Simulation summary

According to PBEsol, Nb<sub>3</sub>VSe<sub>6</sub> [P6<sub>3</sub>22, no. 182] has a calculated band gap of 0.00 eV.
According to r2SCAN, Al3P2As [Imm2] has a calculated band gap of 1.81 eV.
As measured, InS (orthorhombic, Pnnm) has a band gap of 2.07 eV (4.2 K). At the PBE+rVV10L level, InS [R3m] shows a calculated band gap of 0.73 eV.
According to HSE06@PBE, barium tritelluride (BaTe<sub>3</sub>) [P-42<sub>1</sub>m, no. 113] ([100] axis strained uniaxially by +2.4%) has a calculated band gap of 1.16 eV.
At the PBEsol+D3(BJ) level, Mg<sub>4</sub>SnZnO<sub>6</sub> [P2/m, no. 10] (pressure: 4 GPa) shows a calculated band gap of 0.88 eV.
According to HSE06@PBE, Ga<sub>4</sub>PAsSb<sub>2</sub> [I-4, no. 82] has a calculated band gap of 1.45 eV.
According to HSE06, In<sub>2</sub>Ga<sub>2</sub>P<sub>3</sub>Sb [Amm2, no. 38] (under +4.5% shear between [001] and [010]) (remark: doubtful: the step to a band edge, which was taken from another method's bands, may not hold here) has a calculated band gap of 0.00 eV.
At the PBE level, a sheet of HfZrS2Se2 (-0.75% biaxial strain in its plane) shows a calculated band gap of 0.61 eV.
According to GLLB-SC, defect chalcopyrite cadmium gallium telluride (+1.5% strain along [001], no Poisson relaxation) has a calculated band gap of 1.70 eV.
According to PBEsol, TaNbMn<sub>2</sub>Ru<sub>4</sub> [R-3m, no. 166] (-3% (0001) biaxial strain) has a calculated band gap of 0.00 eV.
At the PBEsol level, Hg<sub>2</sub>Cd<sub>2</sub>S<sub>3</sub>Se [P3m1, no. 156] (-1.5% (11-20) biaxial strain) shows a calculated band gap of 0.00 eV.
Measurements on SiO2 (amorphous, fused silica) find a band gap of 9.0 eV (298 K). According to HSE06@PBE, orthorhombic tridymite (silicon dioxide) [C222<sub>1</sub>, no. 20] has a calculated band gap of 7.41 eV.
When unstrained Ge2SSe (alloy, Pnma) is measured, the band gap is 1.28 eV (optical absorption). At the PBE0@PBE level, Ge<sub>2</sub>SSe [Pmn2<sub>1</sub>, no. 31] (-1% (010) biaxial strain) shows a calculated band gap of 1.71 eV.
When CuBiS2 (Pnma) is measured, the band gap is 1.65 eV. At the r2SCAN0 level, CuBiS<sub>2</sub> [I-42d, no. 122] shows a calculated band gap of 1.64 eV.
At the PBE0 level, SnSi<sub>7</sub> [P-43m, no. 215] shows a calculated band gap of 1.43 eV.
According to PBEsol, Cd<sub>3</sub>MgSn<sub>2</sub>O<sub>8</sub> [Pm, no. 6] (+1% (100) biaxial strain) has a calculated band gap of 0.89 eV.
At the WC level, KRb3Ni2O4 [No. 38] (-2.4% (001) biaxial strain) shows a calculated band gap of 0.81 eV.
According to PBEsol, La<sub>2</sub>ScTiO<sub>6</sub> [Fm-3m, no. 225] has a calculated band gap of 0.00 eV.
In experiments on Cs3Bi (β, Fm-3m) at ambient pressure, the band gap is 0.55 eV. According to HSE06, caesium bismuthide (Cs<sub>3</sub>Bi) [Fm-3m, no. 225] (pressure: 2 GPa) has a calculated band gap of 1.29 eV.
According to PBEsol, MoCoNi [P3m1, no. 156] has a calculated band gap of 0.00 eV.
According to HSE06@PBE, CdZnCl<sub>4</sub> [C2/m, no. 12] has a calculated band gap of 4.99 eV.
According to PW91+SOC, an atomically thin sheet of platinum(IV) sulfide (PtS<sub>2</sub>) has a calculated band gap of 1.77 eV.
As measured, BP (sphalerite) has a band gap of 2.1 eV (298 K, approximate). According to r2SCAN, boron monophosphide (BP) [P-6m2, no. 187] has a calculated band gap of 0.79 eV.
At the GW (G₀W₀@PBE) level, alpha-bismuth fluoride shows a calculated band gap of 5.58 eV.
According to HSE06, HfVO4 [P-4m2] (at 20 GPa) has a calculated band gap of 1.22 eV.
According to PBEsol, AsGa<sub>3</sub>N<sub>4</sub> [P3m1, no. 156] (in the InGa<sub>3</sub>N<sub>4</sub> lattice) has a calculated band gap of 0.19 eV.
At the GW (G₀W₀@PBE) level, cubic caesium lead iodide shows a calculated band gap of 2.17 eV.
At the PBE0@PBE level, LiZnF<sub>3</sub> [Pnma, no. 62] shows a calculated band gap of 7.51 eV.
According to B3LYP, CuPt-ordered In<sub>2</sub>PAs has a calculated band gap of 1.05 eV.
In experiments on Sn3N4 (γ, spinel, Fd-3m), the band gap is 1.55 eV. According to PBE0@PBE, beta-Sn3N4 [P63/m] has a calculated band gap of 2.13 eV.
In the lab, AlAs (cubic, F-43m) at ambient pressure shows a band gap of 2.16 eV (indirect). According to HSE06@PBE, aluminium arsenide (AlAs) (pressure: 2 GPa) has a calculated band gap of 2.11 eV.
According to revPBE, TiMoCo<sub>2</sub> [Fm-3m, no. 225] has a calculated band gap of 0.00 eV.